| Crystal | Space group | observed | Method | Remark | Result |
|---|---|---|---|---|---|
| SmTiO3Cl | C2/m | - | HSE06 hybrid DFT | 4f levels left out | calculated minimum direct band gap 5.05 eV; calculated band-gap energy (incl. SOC) 5.02 eV |
| CuPt-ordered InGaAs2 | R3m | Ga0.5In0.5As (alloy, F-43m): band gap 0.72 eV (polycrystal, 300 K, direct, n = 5e16 to 2.5e18 cm-3, photoconductivity), band gap 0.75 eV | HSEsol | - | calculated minimum direct band gap 0.49 eV; calculated band-gap energy (incl. SOC) 0.36 eV; calculated density 5.56 g/cm³; formation energy ΔEcp relative to the most competing phases 32 meV atom⁻¹ |
| ZrOTe | P4/nmm | - | HSE06+D3 | - | calculated minimum direct band gap 1.32 eV; calculated density 7.05 g/cm³; formation energy ΔEcp relative to the most competing phases 4 meV atom⁻¹ |
| langbeinite-type Cs2Ca2Be3F12 | - | - | HSE06 hybrid DFT | - | calculated minimum direct band gap 9.43 eV |
| calcite-type ferric borate | R-3c | density 4.28 g/cm³ (trigonal, 298 K, X-ray density) | HSE06 hybrid DFT | - | calculated minimum direct band gap 3.67 eV; calculated density 4.25 g/cm³; formation energy ΔEcp relative to the most competing phases 2 meV atom⁻¹ |
| aluminium oxyfluoride | Pnma | - | HSE06 hybrid DFT | - | calculated minimum direct band gap 7.30 eV |
| TmZnAsO | P4/nmm | - | HSE06 hybrid DFT | 4f levels left out | calculated minimum direct band gap 1.76 eV; calculated band-gap energy (incl. SOC) 1.64 eV |
| O3-sodium chromite | R-3m | - | HSE06 hybrid DFT | - | calculated minimum direct band gap 4.89 eV |
| bismuth metasilicate | C2/c | - | HSE06 hybrid DFT | - | calculated minimum direct band gap 4.16 eV; calculated density 7.82 g/cm³ |
| chalcopyrite lithium gallium telluride | - | band gap 2.41 eV | HSE06 hybrid DFT | - | calculated minimum direct band gap 2.57 eV |
| Sn2P2Se6 | P21/c | band gap 1.73 eV (single crystal) | HSE06 hybrid DFT | - | calculated minimum direct band gap 1.88 eV |
| Ba2ZnN2 | I4/mmm | - | HSE06 hybrid DFT | - | calculated minimum direct band gap 1.27 eV |